Simulation summary

Compound  Symmetry  Case  Functional  Remark  Result  lab value
rhombohedral CoPtSi2W2  R-3m, No. 166  -  r2SCAN  -  DOS within ~0.2 eV of EF 0.739 states/eV per atom  -
tetragonal Al2B2Ru  P4/mbm, No. 127  -  PBEsol+SOC  -  theoretical E_gap 0.00 eV  -
Fe  Fm-3m  +0.5% uniaxial strain along [111]  PBEsol+DMFT  -  largest screened d-shell local moment in the paramagnetic phase 0.606 μ_B; maximum instantaneous local moment of a d shell 1.917 μ_B; m*/m_band 1.886  -
tetragonal LaPbRu  P4/nmm, No. 129  -  HSE06  -  E_f -0.45 eV/atom  -
Pt5Ni3  R-3m  -  PBEsol  -  electron spin polarization in an energy window around EF -61.48 %; largest on-site spin moment 0.818 μ_B  -
CsIrS2  P63/mmc  -  r2SCAN  -  lattice parameter along the a axis 3.761 Å; c lattice constant 14.60 Å; crystal density 7.228 g/cm3; mean nearest-neighbour (NN) spacing 2.661 Å  -
monoclinic ordered SrMgZn0.5Hg1.5Si2  Cm, No. 8  -  r2SCAN  -  DOS within ~0.4 eV of EF 0.156 states/eV per atom; GH 23.98 GPa; Hill-averaged Young's modulus 63.08 GPa; Poisson's ratio (Voigt–Reuss–Hill average) 0.315; longitudinal sound speed in the polycrystalline material 3.759 km/s; aggregate shear-wave velocity VS 1.952 km/s  -
orthorhombic B2CSc  Pmma, No. 51  -  HISS  -  DOS within ~0.2 eV of EF 0.199 states/eV per atom  -
GeSi6C  R3m  -  r2SCAN  -  DOS within ~0.2 eV of EF 0.037 states/eV per atom  -
hexagonal Al3NiPd2Zr3  P-62m, No. 189  uniaxial [11-20] strain of +1%  r2SCAN  -  DOS within ~0.2 eV of EF 0.392 states/eV per atom; energy difference ΔE with respect to the unstrained lattice 0.694 meV atom⁻¹; uniaxial stress (tension positive) 1.469 GPa  -
ScTi3Bi2P2  P3m1  -  HSE06  -  DOS within ~0.2 eV of EF 0.487 states/eV per atom  -
La2Ni4ZnGa3  P-4m2  -1.2% uniaxial strain along [110]  r2SCAN  -  lattice parameter along the a axis 4.229 Å; c lattice constant 9.662 Å; crystal density 7.567 g/cm3; mean nearest-neighbour (NN) spacing 2.573 Å; distance from zinc to the closest atom in its first coordination shell 2.458 Å; maximum distance from Zn to its first-shell neighbors 2.458 Å  -
monoclinic Ba2S6SrW  C2/m, No. 12  -  PBEsol  -  theoretical E_gap 0.32 eV  -
rhombohedral C3Mo2V2  R3m, No. 160  under 12 GPa  PET-OMAD-S (machine-learned potential)  -  volume per atom 9.9 Å^3/atom  -
monoclinic As8Mo3Ti  Pm, No. 6  -  r2SCAN  -  volume per atom 16.9 Å^3/atom  -
cubic GaH6Y  Fm-3m, No. 225  -  HSE06  -  Poisson's ratio (Voigt–Reuss–Hill average) 0.299; longitudinal sound speed in the polycrystalline material 5.608 km/s; aggregate shear-wave velocity VS 3.003 km/s; Debye temperature (elastic) 412.2 K  -
orthorhombic CdGeLi2Se2Te2  Ama2, No. 40  -  rVV10  -  theoretical E_gap 0.00 eV  -
cubic Al4TaZr  F-43m, No. 216  -  r2SCAN  -  DOS within ~0.2 eV of EF 0.416 states/eV per atom  -
Cu2ZnCdGa2S6  P1  +2.4% biaxial strain in the (001) plane  r²SCAN+D3(BJ)  -  theoretical E_gap 0.77 eV  -
monoclinic CdHg4S2Se4Zn  Cm, No. 8  (100) plane strained biaxially by +3%  HSE06  -  theoretical Eg (direct) 0.496 eV  -
rhombohedral BiMn2Sb  R-3m, No. 166  at the lattice parameters of Sc2SbBi  SOGGA  -  DOS within ~0.2 eV of EF 0.408 states/eV per atom; mean Fermi velocity ⟨vF⟩ 6.982 10⁵ m/s; electron spin polarization in an energy window around EF 32.16 %; largest on-site spin moment 3.941 μ_B  -
rhombohedral F6HgSn  R-3, No. 148  -  PET-OMat-S (machine-learned potential)  -  volume per atom 16.9 Å^3/atom  -
rock-salt GaP  Fm-3m  -  WC  -  DOS within ~0.2 eV of EF 0.526 states/eV per atom; mean Fermi velocity ⟨vF⟩ 8.373 10⁵ m/s  -
rhombohedral BaC2O6Pd  R-3m, No. 166  -  HSE06  doubtful: it includes the strain energy of another functional's geometry  E_f -1.50 eV/atom  -
hexagonal OZr3  P6322, No. 182  under 5 GPa  r2SCAN  -  DOS within ~0.2 eV of EF 0.596 states/eV per atom  -
MgSnS2  P4/mmm  -  rSCAN  doubtful: it includes the strain energy of another functional's geometry  total energy with respect to the Pmmm-ordered phase 54.55 meV atom⁻¹  -
orthorhombic HfS8VZr2  C222, No. 21  -  HSE06  -  total magnetic moment per atom 0.08 Bohr magnetons per atom  -
L12 Al3Ti  -  (001) plane strained biaxially by +1.5%  EAM (force field)  -  volume per atom 16.8 Å^3/atom  -
cubic CdIn4La4Li3Mg4  P-43m, No. 215  -  PBEsol  -  E_f -0.34 eV/atom  -
monoclinic ordered Cs2Rb2Zn0.5Hg0.5Bi2  C2/m, No. 12  under 1 GPa  r2SCAN  doubtful  directional harmonic mean hole mass ⟨1/mh*⟩⁻¹ 1.131 m_e  -
C18H10F2N2O4  P-1  -  r²SCAN+rVV10  -  volume per atom 9.8 Å^3/atom  volume 10.92 Å³/atom (293 K, diffraction)
YAB (YAl3B4O12)  R32  at 8 GPa  r2SCAN  doubtful  CBM effective mass 2.31 m_e  -